Calculated properties

Formula & Symmetry & Case & measured & Method & Remark & Result \\
\hline
Ba2PbHfO6 & P4/mbm & - & - & HSE06 hybrid DFT & - & formation energy -2.57 eV/atom \\
B2 ScIr & Pm$\bar{3}$m & - & formation enthalpy -180 kJ/mol, or -0.93 eV per atom (give or take 0.031, by direct synthesis calorimetry) & r2SCAN meta-GGA & - & formation energy -1.12 eV/atom \\
RbHg$_2$TiF$_6$ & P312 & - & - & r2SCAN+U & - & calculated band gap 0.00 eV \\
Pd$_5$ZnP & P4/mmm & - & - & r2SCAN meta-GGA & - & volume 14.7 Å³/atom \\
TiVBr$_6$ & P1 & - & - & r2SCAN+U+rVV10 & the magnetic order is undecided & magnetic moment 0.38 μB/atom \\
Gd$_2$In & P6$_3$/mmc & - & - & r2SCAN+rVV10 & - & magnetic moment 5.12 μB/atom \\
Pa$_3$USb$_5$ & P6$_3$/mcm & - & - & DFT (PBE) & - & largest atomic moment 2.37 μB; magnetisation 0.32 T; size of the spin polarisation at Fermi level 49 %; lead of parallel spins over the best other order 11 meV per magnetic atom \\
Zn$_2$AlSn$_5$ & P$\bar{1}$ & - & - & r2SCAN meta-GGA & - & magnetic moment 0.00 μB/atom \\
Sr$_3$Fe$_2$O$_5$Br$_2$ & I4/mmm & - & - & r2SCAN+U+rVV10 & - & density 5.14 g/cm³; energy above competing phases -19 meV/atom \\
Ca$_6$IrHg$_3$ & Immm & - & - & r2SCAN meta-GGA & - & formation energy -0.46 eV/atom \\
PbCoTc2O6 & R3 & - & - & r2SCAN+U & - & largest atomic moment 2.62 μB; magnetisation 0.30 T; lead of parallel spins over the best other order -171 meV per magnetic atom \\
Cu$_2$BeSiTe$_4$ & I$\bar{4}$2m & - & - & HSE06 hybrid DFT & - & calculated band gap 0.81 eV \\
double half-Heusler Ti2FeNiSb2 & I-42d & - & - & r2SCAN meta-GGA & - & density 7.42 g/cm³; energy above competing phases -71 meV/atom; cohesive energy 4.54 eV/atom \\
CeNiGe & P6$_3$/mmc & - & - & the Hubbard-I limit (on PBEsol, with multiplets scaled to measurement) & - & f ion's valence in the Hubbard-I limit 3; energy to bring an electron from the filled bands into the f shell, in the Hubbard-I limit 4.3 eV \\
As$_2$TeSe$_2$ & P2$_1$/c & - & - & r2SCAN+rVV10 & - & volume 27.6 Å³/atom \\
K$_2$CaAu$_3$Bi$_3$ & P6$_3$/mcm & spin-unpolarized & - & r2SCAN meta-GGA & - & formation energy -0.44 eV/atom \\